First-principles data

HfTaC<sub>2</sub> (hafnium tantalum carbide) (space group #166) | SevenNet-0 (machine-learned potential) | formation energy: -0.86 eV per atom
NbSi5C6 (space group P3m1) | GFN1-xTB (tight binding) | density of states within about 0.4 eV of the Fermi level: 0.297 states/eV per atom
Al<sub>3</sub>Sn intermetallic (space group #139) | r2SCAN meta-GGA (remark: doubtful: it relaxed to a cell whose proportions differ from the given one's by over 8%; without LO-TO splitting) | highest zone-center phonon: 235 cm⁻¹
Mg<sub>5</sub>ZnO<sub>6</sub> (magnesium zinc oxide) (space group #123) | r2SCAN meta-GGA | volume: 9.4 Å³ per atom
ZrVC2 (space group C2/m) | PET-OMat-S (machine-learned potential) | shear modulus (Hill average): 143.4 GPa | Young's modulus (Hill average): 357.5 GPa | Poisson's ratio (Hill average): 0.246 | longitudinal speed of sound in a polycrystal: 8.245 km/s | transverse speed of sound in a polycrystal: 4.785 km/s | elastic Debye temperature: 710.5 K
GaSb (gallium antimonide) | GGA-PBEsol | formation energy: -0.12 eV per atom; vs measured: formation enthalpy -41.9 kJ/mol, or -0.217 eV per atom
MgGeN2 (space group P3m1), -1% biaxial strain in the (0001) plane | GGA-PBEsol | strain normal to the (0001) plane: 0.481 %
MgZnO2 (space group P3m1), P3m1 order with 50% unlike pairs | PBEsol+D3(BJ) (remark: doubtful: it includes the strain energy of another functional's geometry) | energy relative to the P3m1 order with 33% unlike pairs: -2.854 meV/atom